formula & space group & case & observed & theory & remark & result \\
\hline
Al3BN4 & P-43m & -0.5% biaxial strain in the (110) plane & - & r²SCAN & - & atomic volume 9.1 Å3/atom \\
La2ScInN4 & P4/mmm & - & - & PBEsol & - & enthalpy of formation -0.96 eV/atom \\
Mg2Al2Se5 & P-3m1 & - & - & r2SCAN+D3(BJ) & - & softest optical mode frequency at q = 0 (negative if unstable) 38.01 cm⁻¹; orientation-averaged phonon thermal conductivity at 300 K 6.366 W/mK; κ_lat ⊥ c at 300 K 9.018 W/mK; lattice thermal conductivity κL along c at 300 K 1.061 W/mK; lattice thermal conductivity (κxx + κyy + κzz)/3 at 300 K with one isotope per element 6.619 W/mK \\
Pb2SnCdSe4 & Pm & on the lattice of Pb2SnZnSe4 & - & vdW-DF & - & calculated VBM–CBM gap 1.24 eV \\
CaLuLiS3 & C2/m & - & - & r2SCAN+rVV10 & - & enthalpy of formation -2.26 eV/atom \\
Y2In3Ga3N8 & P3m1 & - & - & TASK & - & electron effective mass m* 0.21 m₀ \\
CaAg3B & P-6m2 & - & - & r2SCAN+SOC & - & calculated VBM–CBM gap 0.00 eV \\
Cd2Mg2SeTe3 & R3m & - & - & PBEsol0+SOC & - & atomic volume 31.7 Å3/atom \\
lead telluride & P63/mmc & -0.8% uniaxial strain along [11-20] & unstrained PbTe (Fm-3m): volume = 33.36 Å³/atom (120 K, diffraction) & GFN1-xTB (tight binding) & - & atomic volume 30.1 Å3/atom \\
ZrIr2SSe5 & Cm & at 1.5 GPa & - & optPBE-vdW & - & atomic volume 21.5 Å3/atom \\
BaSrW2O8 & I-4m2 & - & - & r²SCAN & - & atomic volume 18.1 Å3/atom \\
copper & - & +2% uniaxial strain along [001] & - & GFN1-xTB (tight binding) & - & E_strain 0.434 meV/atom; tension-positive uniaxial stress 0.582 GPa \\
MgYPdCu & F-43m & - & - & LDA & - & near-Fermi-level density of states (DOS, window half-width ≈ 0.2 eV) 0.631 states/eV per atom; ⟨vF⟩ 5.851 10⁵ m/s \\
PbMg4SeTe4 & I4/mmm & at 4 GPa & - & r²SCAN & - & a-axis length 4.151 Å; c-axis length 29.27 Å; mass per unit volume 5.886 g/cm^3; mean NN distance 2.860 Å; minimum first-shell coordination distance d_min of Pb 2.935 Å; longest Pb bond length in the first coordination shell 3.071 Å \\
copper aluminum disulfide & Pm & at 0.5 GPa & CuAlS2 (chalcopyrite, I-42d) at ambient pressure: band gap = 3.49 eV (300 K, direct, electroreflectance) & r2SCAN+D3(BJ) & - & calculated VBM–CBM gap 1.93 eV \\
L21 NbCo2Al & - & +1.6% biaxial strain in the (001) plane, other dimensions held & - & r²SCAN & - & softest optical mode frequency at q = 0 (negative if unstable) 208.2 cm⁻¹ \\
Pb3ZnSe4 & P4/mmm & - & - & HSE06 & - & softest optical mode frequency at q = 0 (negative if unstable) -122.1 cm⁻¹ \\
Mg2Al3InSe8 & R-3m & - & - & PBEsol & - & atomic volume 22.9 Å3/atom \\
KMgPCl6 & P312 & - & - & PBEsol & - & Hill-averaged shear modulus GH 8.24 GPa; VRH-averaged elastic modulus E 21.51 GPa; elastic stiffness constant C11 40.59 GPa; elastic stiffness constant C12 18.87 GPa; elastic stiffness constant C13 11.80 GPa \\
NbCu & Cmcm & - & - & HISS+SOC & doubtful & ⟨vF⟩ 4.797 10⁵ m/s \\
Sr2SeH2 & I4/mmm & - & - & LDA & - & softest optical mode frequency at q = 0 (negative if unstable) 103.5 cm⁻¹; average high-frequency dielectric constant 5.350; directionally averaged long-wavelength refractive index 2.313; double refraction (ne − no) 0.026 \\
Mg3ZnO4 & Cmmm & at 4 GPa & - & DD-r2SCANH & - & calculated VBM–CBM gap 7.04 eV \\
TaAlCu4 & F-43m & - & - & PBEsol & - & near-Fermi-level density of states (DOS, window half-width ≈ 0.2 eV) 0.876 states/eV per atom; Hill-averaged shear modulus GH 56.47 GPa; VRH-averaged elastic modulus E 152.9 GPa; elastic stiffness constant C11 225.7 GPa; elastic stiffness constant C12 149.6 GPa; elastic stiffness constant C44 73.62 GPa \\
AgIrS2 & P-3m1 & - & - & GAM & doubtful & hole conductivity effective mass (directional harmonic mean) 0.514 m₀ \\
CaNi2Ga & P63/mmc & - & - & PBEsol & - & resistivity ρ at 300 K 11.9 μΩ cm \\
Ba2La4S5O3 & Cm & - & - & HSE06 & doubtful: it includes the strain energy of another functional's geometry & excess enthalpy over a mechanical mixture of Fd-3m BaLa2O4 and Fd-3m BaLa2S4 33.74 meV/atom \\
zinc-blende CdS & F-43m & +1% uniaxial strain along [110] & unstrained CdS (sphalerite, F-43m): band gap = 2.42 eV (298 K) & EV93 & - & calculated VBM–CBM gap 1.78 eV \\
TiAuZnAl & Pmmm & - & - & WC & - & near-Fermi-level density of states (DOS, window half-width ≈ 0.2 eV) 0.559 states/eV per atom; ⟨vF⟩ 4.415 10⁵ m/s \\
Sr4TeSI2 & P2/m & - & - & HSE06 & - & enthalpy of formation -1.68 eV/atom \\
BaCa3S4 & Cmmm & - & - & PET-OMAD-S+D3(BJ) (machine-learned potential) & - & enthalpy of formation -2.31 eV/atom \\
MgTiCu4 & Cmmm & - & - & PBEsol & - & Debye temperature from elastic constants 358.3 K \\
SrBi2SnO6 & R3 & - & - & r²SCAN & - & enthalpy of formation -1.80 eV/atom \\